First-principles data

Formula & Space group & Case & experimental value & Method & Remark & Volume [Å³/atom] \\
\hline
orthorhombic Ni₄AuCuSn₂ & #38 & - & - & GGA-PBEsol & - & 13.6 \\
SrAg3Ga2 & P6/mmm & - & - & SCAN & - & 20.5 \\
CsScS2O8 & P-3m1 & - & - & r²SCAN+D3(BJ)-ATM & - & 16.9 \\
paramontroseite VO₂ & #62 & -1.2% biaxial strain in the (010) plane & unstrained VO2 (Pnma): volume = 11.21 Å³/atom (diffraction) & SevenNet-0 (machine-learned potential) & doubtful: it relaxed to a cell whose proportions differ from the given one's by over 8% & 11.3 \\